indium gallium aluminum oxide (In2GaAlO6) (P-6m2) by HSE06 -> calculated max. energy gap near EF 3.516 eV, calculated gap between the highest occupied and lowest unoccupied levels 3.516 eV
rubidium perrhenate (C2/c) by HSEsol (remark: doubtful: the result may owe much to the strain of another method's geometry) -> calculated max. energy gap near EF 5.452 eV, calculated gap between the highest occupied and lowest unoccupied levels 5.452 eV
MgZnSiO4 (Imma), neutral O monovacancy (next to 1 Mg, 2 Si and 1 Zn), 28-atom supercell by GGA-PBEsol -> calculated max. energy gap near EF 2.090 eV, calculated gap between the highest occupied and lowest unoccupied levels 2.090 eV
Ti2GeSiO8 (C2) by HSEsol -> calculated max. energy gap near EF 5.832 eV, calculated gap between the highest occupied and lowest unoccupied levels 5.832 eV
indium gallium aluminum arsenide (In2Ga3AlAs6) (P1), neutral As on the In site (site 2 of 2), 24-atom supercell by HSE06+D3(BJ) -> calculated max. energy gap near EF 0.442 eV, calculated gap between the highest occupied and lowest unoccupied levels 0.442 eV
Zn3SSe2 (P3m1), P replacing S, substituted fraction x = 1/4 by r²SCAN -> calculated max. energy gap near EF 1.982 eV, calculated gap between the highest occupied and lowest unoccupied levels 0.000 eV
Ba2As2Se5 (P21) by GGA-PBEsol -> calculated max. energy gap near EF 0.961 eV, calculated gap between the highest occupied and lowest unoccupied levels 0.961 eV; vs measured: band gap = 1.45 eV (monoclinic Ba2As2Se5 type, powder, diffuse reflectance)
GeSiO4 (Cmmm), Sb replacing Si, substituted fraction x = 1/4 by GGA-PBEsol -> calculated max. energy gap near EF 1.541 eV, calculated gap between the highest occupied and lowest unoccupied levels 0.000 eV
GeSi9 (R3m) by r²SCAN -> calculated max. energy gap near EF 0.729 eV, calculated gap between the highest occupied and lowest unoccupied levels 0.729 eV
Ge3Si3N8 (P-6), neutral Ge monovacancy, 28-atom supercell by HSE06 -> calculated max. energy gap near EF 1.793 eV, calculated gap between the highest occupied and lowest unoccupied levels 1.617 eV, total magnetic moment per cell 4 μB, maximum atom-resolved spin moment 0.625 μB
WMoS2Se2 (P1), neutral Se monovacancy (site 2 of 4), 24-atom supercell by rev-vdW-DF2 -> calculated max. energy gap near EF 0.349 eV, calculated gap between the highest occupied and lowest unoccupied levels 0.349 eV; vs measured: WMoS2Se2 (alloy, P63/mmc): optical gap = 1.74 eV (nanostructure, UV-Vis absorbance)
BiSbTe3, Si substituting for Sb in a sheet, under +0.8% of biaxial strain in its plane, 14.3% Si by GGA-PBE -> calculated max. energy gap near EF 0.347 eV, calculated gap between the highest occupied and lowest unoccupied levels 0.043 eV
Li2PNO6 (R32), Pt replacing Li, doped with 7.14% platinum by GGA-PBE -> calculated max. energy gap near EF 0.665 eV, calculated gap between the highest occupied and lowest unoccupied levels 0.000 eV
Sc4Se3Te3 (P1), neutral Te monovacancy (site 1 of 2), 30-atom supercell by HSE06 -> calculated max. energy gap near EF 1.082 eV, calculated gap between the highest occupied and lowest unoccupied levels 0.353 eV
Mo4SeS3Te4, neutral Mo monovacancy (next to 3 S and 3 Te) in a sheet, 36-atom supercell by HSE06 (remark: doubtful: a hybrid seldom loses a moment, so this one has probably kept a false state from its start) -> calculated max. energy gap near EF 0.566 eV, calculated gap between the highest occupied and lowest unoccupied levels 0.566 eV, total magnetic moment per cell 0.000 μB, maximum atom-resolved spin moment 0.244 μB
MgCdZnO3 (P3m1), Cu substituting for Zn, 1 in 4 by PBE+U -> calculated max. energy gap near EF 1.018 eV, calculated gap between the highest occupied and lowest unoccupied levels 1.018 eV
MgZnO2 (P3m1), neutral O vacancy (site 6 of 6), 36-atom cell by GGA-PBE -> calculated max. energy gap near EF 1.340 eV, calculated gap between the highest occupied and lowest unoccupied levels 1.340 eV; vs measured: MgZnO2 (alloy, P63mc): band gap = 4.5 eV (film)
YAlO3 (R-3c), Ba substituting for Y, 25% Ba by GGA-PBE -> calculated max. energy gap near EF 4.649 eV, calculated gap between the highest occupied and lowest unoccupied levels 0.000 eV
Li2CrO4 (Cmcm) by HSE06 -> calculated max. energy gap near EF 3.897 eV, calculated gap between the highest occupied and lowest unoccupied levels 3.897 eV
indium gallium scandium nitride (In4GaSc3N8) (P3m1) by rev-vdW-DF2 -> calculated max. energy gap near EF 0.808 eV, calculated gap between the highest occupied and lowest unoccupied levels 0.808 eV
HfTi3O8 (P2/m), F substituting for O (site 2 of 4), 12.5% F by GGA-PBE -> calculated max. energy gap near EF 2.292 eV, calculated gap between the highest occupied and lowest unoccupied levels 0.000 eV
In2Ga2P3As (Pm) by GGA-PBE -> calculated max. energy gap near EF 0.400 eV, calculated gap between the highest occupied and lowest unoccupied levels 0.400 eV
Rb2SnBr3Cl3 (Fmm2) by HSE06 (remark: doubtful) -> calculated max. energy gap near EF 2.847 eV; vs measured: Rb2SnBr3Cl3 (alloy, Fm-3m): optical gap = 3.14 eV (diffuse reflectance)
boron monophosphide (R3m), O replacing P, substituted fraction x = 1/25 by r²SCAN -> calculated max. energy gap near EF 0.664 eV, calculated gap between the highest occupied and lowest unoccupied levels 0.000 eV; vs measured: undoped BP (phase not stated): band gap = 2.1 eV (approximate value)
W3S5Se, neutral W monovacancy (next to 5 S and 1 Se) in a sheet, 27-atom supercell by GGA-PBE -> calculated max. energy gap near EF 0.903 eV, calculated gap between the highest occupied and lowest unoccupied levels 0.082 eV
cadmium magnesium zinc oxide (CdMg2ZnO4) (Pm) by r²SCAN -> calculated max. energy gap near EF 1.969 eV, calculated gap between the highest occupied and lowest unoccupied levels 1.969 eV
KBa4Sb3O (Fmmm), La replacing Ba, substituted fraction x = 1/16 by HSE06 -> calculated max. energy gap near EF 0.888 eV, calculated gap between the highest occupied and lowest unoccupied levels 0.000 eV, total magnetic moment per cell 1 μB, maximum atom-resolved spin moment 0.126 μB
Sn2GeSiO8 (C2/m), neutral O monovacancy (next to 1 Ge, 1 Si and 1 Sn), 36-atom supercell by HSE06@PBE -> calculated max. energy gap near EF 2.495 eV, calculated gap between the highest occupied and lowest unoccupied levels 2.495 eV
aluminium tantalate (Cmmm), W replacing Ta, substituted fraction x = 1/4 by HSE06@PBE -> calculated max. energy gap near EF 1.843 eV, calculated gap between the highest occupied and lowest unoccupied levels 1.274 eV, total magnetic moment per cell 1 μB, maximum atom-resolved spin moment 0.521 μB
Hf4SnGeSi2O16 (P-4m2) by HSE06@PBE -> calculated max. energy gap near EF 5.343 eV, calculated gap between the highest occupied and lowest unoccupied levels 5.343 eV
HfO2 (Pca21) by HSEsol -> calculated max. energy gap near EF 5.969 eV, calculated gap between the highest occupied and lowest unoccupied levels 5.969 eV; vs measured: HfO2 (monoclinic, P21/c): band gap = 5.7 eV
hexagonal lanthanum(III) chloride, Br replacing Cl, substituted fraction x = 1/18 by GGA-PBE -> calculated max. energy gap near EF 3.617 eV, calculated gap between the highest occupied and lowest unoccupied levels 3.617 eV; vs measured: undoped LaCl3 (P63/m): optical gap = 6.53 eV (10 K, luminescence excitation spectrum)